Simulation summary

tetragonal Sc₃Ge₂ (I4/mcm, #140) | r²SCAN | mean atomic volume 19.8 A^3/atom
orthorhombic MgYLaO₄ (P2₁2₁2₁, #19) | r²SCAN | mean atomic volume 13.4 A^3/atom
orthorhombic MoNbZrS₅ (Cmc2₁, #36) | r2SCAN+rVV10 | mean atomic volume 19.2 A^3/atom
tetragonal MnZrP₂S (I4/mmm, #139) | r2SCAN+rVV10 | mean atomic volume 16.2 A^3/atom
monoclinic MnLi₂O₃ | r2SCAN+U | mean atomic volume 8.2 A^3/atom; vs experiment: volume = 8.32 Å³/atom (diffraction)
NaAgNi3O8 (R-3m) | r2SCAN+U | mean atomic volume 12.8 A^3/atom
VOBr (Pmmn) | r2SCAN+rVV10 | mean atomic volume 17.9 A^3/atom; vs experiment: volume = 17.92 Å³/atom (diffraction)
tetragonal Ni₃Ta₅Ba (P4/nmm, #129) | r²SCAN | mean atomic volume 18.7 A^3/atom